{"formula": "L12 Fe3Pt", "sg": "Pm-3m", "xc": "optB88-vdW", "spin magnetic moment μS on the iron atom [μB]": 2.72, "spin magnetic moment μS on the platinum atom [μB]": 0.40, "measured": "ordered moment 2.7 μB (ordered fcc, for Fe), ordered moment 0.5 μB (Cu3Au type, for Pt, 4.2 K, atomically ordered)"}
{"formula": "BaFe₁₂O₁₉", "sg": "P6₃/mmc, No. 194", "case": "cell and ions relaxed in r2SCAN+U", "xc": "PBEsol with its own U and V", "spin magnetic moment μS on the iron atom [μB]": 3.90, "measured": "ordered moment 4.27 μB (single crystal, for Fe, 4 K, single-crystal neutron diffraction)"}
{"formula": "hexagonal FeGe", "sg": "P6/mmm", "xc": "r²SCAN+D3", "spin magnetic moment μS on the iron atom [μB]": 2.28, "measured": "ordered moment 1.67 μB (hexagonal, for Fe, 4.2 K)"}
{"formula": "Fe₂P", "sg": "P6̄2m, No. 189", "xc": "r2SCAN", "spin magnetic moment μS on the iron atom [μB]": 2.46, "measured": "ordered moment 1.7 μB (single crystal, for Fe, 77 K, polarized neutron diffraction at liquid-nitrogen temperature)"}
{"formula": "spinel FeCr₂O₄", "xc": "PBE0", "spin magnetic moment μS on the iron atom [μB]": 3.33, "spin magnetic moment μS on the chromium atom [μB]": 2.46}
{"formula": "RbFeMo2O8", "sg": "P-3m1", "xc": "r²SCAN+D4", "spin magnetic moment μS on the iron atom [μB]": 3.94, "measured": "RbFeMo2O8 (P-3): ordered moment 3.9 μB (for Fe, 2 K, neutron diffraction)"}
{"formula": "Fe4O5", "sg": "Cmcm", "xc": "optB86b-vdW", "spin magnetic moment μS on the iron atom [μB]": 3.44, "spin magnetic moment μS on the oxygen atom [μB]": 0.20}
{"formula": "CuFeSe₂", "sg": "P4̄2m, No. 111", "xc": "revTPSS", "spin magnetic moment μS on the iron atom [μB]": 2.83}
{"formula": "CdI2-type FeI₂", "xc": "LDA", "spin magnetic moment μS on the iron atom [μB]": 0.00, "measured": "ordered moment 3.7 μB (CdI2 type, for Fe)"}
{"formula": "Fe2MnSi", "sg": "Fm-3m", "xc": "HSE06+D3", "spin magnetic moment μS on the iron atom [μB]": 2.52, "spin magnetic moment μS on the manganese atom [μB]": 3.65, "measured": "ordered moment 2.3 μB (L2_1 full Heusler, for Mn, neutron diffraction)"}
{"formula": "ilmenite FeTiO3", "sg": "R-3", "xc": "revPBE+D3", "spin magnetic moment μS on the iron atom [μB]": 3.37, "measured": "ordered moment 4 μB (for Fe, approximate, neutron diffraction)"}
{"formula": "FeSO₄", "sg": "Pnma, No. 62", "xc": "RPBE", "spin magnetic moment μS on the iron atom [μB]": 3.32, "measured": "FeSO4 (orthorhombic, Cmcm): ordered moment 4.1 μB (for Fe, 4.2 K)"}